Q: What does r2SCAN+D3 give for zinc-blende beryllium sulfide?
A: The enthalpy of formation is -1.22 eV/atom.
As measured, BeS (F-43m) has a formation enthalpy of -233 kJ/mol (298 K, thermochemical tables).

Task: estimate the r2SCAN+rVV10 result for sodium trititanate (P21/m, #11).
Answer: crystal cohesive energy 6.14 eV/atom

Task: estimate the DFT-r2SCAN result for copper nitride (Pm-3m, #221).
Answer: calculated smallest direct band-gap energy E_g,dir 0.82 eV
When Cu3N (Pm-3m) is measured, the smallest direct gap is 1.79 eV (direct Tauc gap, N-rich film sputtered in pure N2 at 3.5 Pa, surface oxidised, transmission).

Q: What does DFT-r2SCAN give for Au1 La1 Sb2 (P4/nmm, #129)?
A: The enthalpy of formation is -0.87 eV/atom.